Computed values

With RS-DDH, we obtain for Au incorporated on the Zn sublattice in ZnBF5 (space group C2/c) (site fraction 1/4) (remark: doubtful) a calculated maximum bandgap in the neighbourhood of the Fermi energy of 6.683 eV.

Calculations on Zr incorporated on the Nb sublattice in Ni2FeNb (space group I4/mmm) (site fraction 1/9) with r²SCAN yield an electronic density of states near the Fermi level (within about 0.4 eV) of 0.633 states/eV per atom, a spin polarisation of the electronic states near the Fermi level of -40.85 %, a total magnetic moment per cell of 20.25 μ_B and a maximum local spin moment of 2.547 μ_B.

With GGA-PBEsol, we obtain for a neutral Ag-site vacancy (site 1 of 2) in Ag3Pd12Rh (space group P4/mmm) (supercell of 32 atoms) an electronic density of states near the Fermi level (within about 0.4 eV) of 1.297 states/eV per atom, a spin polarisation of the electronic states near the Fermi level of -4.04 %, a total magnetic moment per cell of 3.158 μ_B and a maximum local spin moment of 0.604 μ_B.

Calculations on Zn incorporated on the Bi sublattice in FeBiO3 (space group R-3) (site fraction 1/8) with PBEsol+DMFT yield a largest long-lived d-shell local moment in the paramagnetic state of 4.731 μ_B and a maximum instantaneous local moment of a d shell of 4.756 μ_B.

With GGA-PBEsol, we obtain for a (100) slab of HgLi2HF6 (space group C2/m) (11.2 Å slab) (remark: doubtful: the gap is so narrow that the bands may be crossed or inverted) a calculated Eg of 0.05 eV.

Calculations on Al incorporated on the Sn sublattice in cotunnite-type SnCl2 (space group Pnma) (site fraction 1/8) with rev-vdW-DF2 yield a lattice parameter a of 7.886 angstrom, a b of 4.171 angstrom, a cell parameter along the c axis of 9.519 angstrom, a mean dopant-site bond length (CN = 7) of 2.801 angstrom and a lattice volume change on a per-atom basis of 0.736 %.

With r2SCAN+rVV10, we obtain for a (010) slab of SiC (space group Amm2) (6.3 Å slab) a vacuum work function of 4.56 eV. In experiments on SiC (6H, P63mc), the work function is 4.7 eV (300 K, n-type).

With DSH, we obtain for ordered W0.5Mo0.5S0.5Te0.5Se (space group Cm) a calculated Eg of 1.43 eV.

With r²SCAN, we obtain for a neutral Mo-site vacancy (site 2 of 3) in Mo3W2TaC3 (space group Cm) (27-atom simulation cell, with respect to the elemental phases) (remark: doubtful: it includes the strain energy of another functional's geometry) a formation enthalpy of 2.36 eV.

Calculations on CrPt9Cu2 (space group P4/mmm) with GGA-PBEsol yield a lattice parameter a of 3.848 angstrom and a cell parameter along the c axis of 11.54 angstrom.

Calculations on Li incorporated on the Cu sublattice (site 3 of 3) in Cu9LaSr2 (space group C2/m) (site fraction 1/27) with HSE03 yield an electronic density of states near the Fermi level (within about 0.4 eV) of 0.443 states/eV per atom.

With HSE12, we obtain for a (101)-oriented slab of Au5Co (~11 Å slab cut parallel to {331} of the cubic parent structure, with Zn occupying the outermost Au sites) (remark: doubtful) a vacuum work function of 4.37 eV.

Calculations on P incorporated on the Se sublattice (site 3 of 3) in Sn2Hf3S7Se3 (space group P3m1) (site fraction 1/9) with r2SCAN+D3(BJ) yield a lattice parameter a of 3.675 angstrom, a cell parameter along the c axis of 30.17 angstrom, a mean dopant-site bond length (CN = 3) of 2.591 angstrom and a lattice volume change on a per-atom basis of -0.445 %.

With BEEF-vdW, we obtain for Hg substituting for Cd in AgCd2GaS4 (space group I-42m) (1 in 8) a calculated maximum bandgap in the neighbourhood of the Fermi energy of 1.012 eV and a calculated gap between the highest occupied and lowest unoccupied levels of 1.012 eV. Measurements on undoped AgCd2GaS4 (Pmn21) find a band gap of 2.28 eV (single crystal, 297 K, optical absorption edge).

With v2-sregTM, we obtain for a (11-20) slab of IrTiGe (space group P-6m2) (10.6 Å slab) an electronic density of states near the Fermi level (within about 0.2 eV) of 0.932 states/eV per atom.

Calculations on a neutral Al-on-P antisite in NiAs-type AlP (supercell of 72 atoms) with HSE12s yield an electronic density of states near the Fermi level (within about 0.4 eV) of 0.104 states/eV per atom.

With v2-sregTM, we obtain for Se incorporated on the O sublattice (4-fold site) in Pb3O4 (space group Pbam) (site fraction 1/16) a calculated maximum bandgap in the neighbourhood of the Fermi energy of 1.360 eV and a calculated gap between the highest occupied and lowest unoccupied levels of 1.360 eV. As measured, Pb3O4 (P42/mbc) has a band gap of 2.1 eV (n-type).

Calculations on a neutral Ta-site vacancy (next to 4 As and 2 P) in Nb3Ta3AsP5 (space group P1) (48-atom simulation cell, with respect to the elemental phases) with vdW-DF2 (remark: doubtful: it includes the strain energy of another functional's geometry) yield a formation enthalpy of 1.80 eV.

Calculations on Ag incorporated on the Cd sublattice in Bi2Cd (space group I4122) (site fraction 1/8) with HSE yield an electronic density of states near the Fermi level (within about 0.4 eV) of 0.384 states/eV per atom.

With DD-RSH-CAM, we obtain for Fe incorporated on the Si sublattice in ZnSiO3 (space group Ibam) (site fraction 1/8) a calculated gap between the highest occupied and lowest unoccupied levels of 4.331 eV, a total magnetic moment per cell of 4 μ_B and a maximum local spin moment of 4.059 μ_B.

With HSE, we obtain for a (100) slab of TiSrN2 (space group P4/nmm) (5.8 Å slab) a calculated min. direct gap of 2.410 eV. Experimentally, bulk TiSrN2 (P4/nmm) has a band gap of 1.63 eV (polycrystal, optical absorption edge).

Calculations on a (101) slab of rutile SnO2 (8.0 Å slab) with r2SCAN+SOC yield a CBM depth below vacuum of 6.13 eV. In the lab, SnO2 (rutile, P42/mnm) shows an electron affinity of 4.5 eV (approximate, from conduction band minimum versus vacuum).

Calculations on a neutral Ni-site vacancy in NiCo2Ta (space group P4/mmm) (32-atom simulation cell, with respect to the elemental phases) with GGA-PBEsol yield a formation enthalpy of 2.53 eV.

Calculations on a (10-10) slab of Zr3O (space group R-3c) (8.1 Å slab) with r²SCAN yield a surface energy σ of 1.95 J/m^2.